## Al4TeSe2S [P3m1]
MACE-MPA-0+D3(BJ) (machine-learned potential) results
C44: 8.04 GPa
Poisson's ratio ν_H in the Hill approximation: 0.285

## wurtzite indium(III) phosphide
GFN1-xTB (tight binding) results
C44: 20.26 GPa
Poisson's ratio ν_H in the Hill approximation: 0.335
Vickers hardness (empirical model): 3.783 GPa
longitudinal wave velocity of the polycrystalline aggregate: 4.723 km/s
transverse acoustic velocity v_T in polycrystalline form: 2.351 km/s
Debye characteristic temperature from elastic data: 262.8 K
lab value: InP (F-43m): Poisson's ratio 0.292 (isotropic average of measured elastic constants), microindentation hardness 540 kgf/mm², longitudinal speed of sound 4.99 km/s; InP (zincblende, F-43m): transverse speed of sound 3.1 km/s (300 K), Debye temperature 321 K (300 K)